Calculated properties

Crystal	Space group	System	Functional	Remark	Computed band gap [eV]	measured
Al2HfF8	C2/m, monoclinic	on the lattice of HfGa2F8	evGW0@r²SCAN	-	6.62	-
Zr4SnS10	C2/m	-	GFN1-xTB (tight binding)	doubtful: it relaxed to a cell whose proportions differ from the given one's by over 8%	0.19	-
W3TaSSe7	P3m1, trigonal	-1% uniaxial strain along [11-20]	SCAN+rVV10	-	0.00	-
B2 LaSb	-	-	HSE06	-	0.00	LaSb (NaCl type, Fm-3m): band gap = 0 eV (a metal, no gap)
InGaSSe	-	sheet, +1.5% biaxial strain in its plane	r2SCAN	-	2.09	-
MoNb2Ti	Immm, orthorhombic	-	WC	-	0.00	-
AuSO4	I-4, tetragonal	-	r2SCAN	doubtful: a missing or small moment may come from starting with too little spin, or none	0.00	-
HgSn2Pb2S5	Cm, monoclinic	Cm order with 14% unlike pairs	PBEsol	-	0.37	-
CS2	Cmce, orthorhombic	at 1.5 GPa	r²SCAN+rVV10	-	2.70	-
SnCd2Pb2Se5	P1, triclinic	-	r2SCAN	-	0.53	-
Al2TeS4	C2/m, monoclinic	+1.5% shear strain between [010] and [100]	DSH	-	2.92	-
NiSr2O3F	P4/nmm, tetragonal	-	PBEsol	-	0.00	-
Pt3Nb	Pm-3m, cubic	-1.5% uniaxial strain along [001]	LDA	-	0.00	-
AlLiSe2	I-42d, tetragonal	-1.6% uniaxial strain along [100]	DD-RSH-CAM	-	4.59	unstrained AlLiSe2 (Pna21): band gap = 3.6 eV (powder, optical band gap)
InTe2	Pa-3, cubic	-	r²SCAN+D3(BJ)	-	0.00	-
FeAcLiH6	P3m1, trigonal	-0.5% uniaxial strain along [0001]	HSE06	-	2.82	-